Experiment gives TlCl (Pm-3m) a band gap of 3.2 eV (single crystal, luminescence excitation spectra). When rocksalt TlCl is calculated with HSEsol, the theoretical band gap is 2.90 eV.
When Fe2CoRhIr2 [P-3m1] is calculated with r2SCAN meta-GGA, the density ρ is 13.59 g/cc, the energy above the lowest-energy combination of other phases is 66 meV per atom, the E_coh is 5.72 eV per atom and the electronic DOS g(E_F) is 0.58 per eV per atom.
We ran r2SCAN meta-GGA on Os2Cs2O9 [Cm] and found that its net spin moment is 0.00 μB/atom.
We ran DFT (PBE) on Pb2CsBr2Cl3 [C2/c] and found that its volume per atom is 34.3 Å³/atom.